Simulation summary

## InGaSeTe (R3m)
PBE+D3(BJ) results
formation energy: -0.34 eV atom⁻¹

## Ge3C (P3m1), +1.6% biaxial strain in the (0001) plane
GFN1-xTB (tight binding) results
volume per atom: 19.0 Å3/atom

## TiSnS2Se2 (P3m1)
rev-vdW-DF2 results
volume per atom: 22.6 Å3/atom

## B2NP (P-6m2), at 3 GPa
vdW-DF results
effective mass of electrons: 0.15 m_0

## rocksalt AgCl
SCAN results
calculated energy gap: 1.34 eV
experiment: band gap 3.0 eV

## Cd2CoGe2O7 (P-42_1m)
DFT (r2SCAN) results
largest local magnetic moment (spin contribution): 2.660 Bohr magnetons

## PtAu (P-6m2), +1.5% biaxial strain in the (0001) plane
PET-OMAD-S (machine-learned potential) results
lowest q = 0 optical phonon frequency ν_opt (minus sign if imaginary): 40.25 1/cm

## Mn2InB2 (Cmmm), +1.8% shear strain between [001] and [100]
DFT (LDA) results
mean density of states in a window of roughly ±0.2 eV centred on EF: 0.750 states/eV per atom

## InSbSeTe2, free-standing 2D crystal, -1% biaxial strain in its plane
HSEsol results
remark: doubtful
EA: 4.81 eV

## Pt6Au5Zn (P-6m2), -0.8% biaxial strain in the (10-10) plane
PW91 results
mean density of states in a window of roughly ±0.4 eV centred on EF: 0.512 states/eV per atom

## Ga2AlN3 (P6_3mc), +2.25% shear strain between [0001] and [11-20]
DFT-PBEsol results
calculated lowest direct bandgap: 2.450 eV
experiment: Ga2AlN3 (alloy, P63mc): band gap 4.09 eV (film, photoluminescence peak)

## TiSi3O8 (P3m1), +1.5% biaxial strain in the (10-10) plane
optB88-vdW results
hole effective mass mh* harmonically averaged over directions: 1.444 m_0

## ScLaBiAlO6 (R3), on the lattice of ScLaBiFeO6
DFT-PBEsol results
calculated lowest direct bandgap: 2.916 eV

## NaLaW2Se8 (I-4)
DFT-PBEsol results
crystal density: 5.881 g/cm^3
average nearest-neighbor distance: 2.450 Å
cell parameter a: 6.454 Å
unit cell dimension c: 15.75 Å
mean Na-site bond distance (CN = 8): 3.136 Å

## IrPdGe2 (P2_1)
DFT-PBEsol results
mean density of states in a window of roughly ±0.2 eV centred on EF: 0.540 states/eV per atom

## Ga5Al2P2As5 (R3m)
PET-MAD-S 1.6+D3(BJ) (machine-learned potential) results
compression modulus: 71 GPa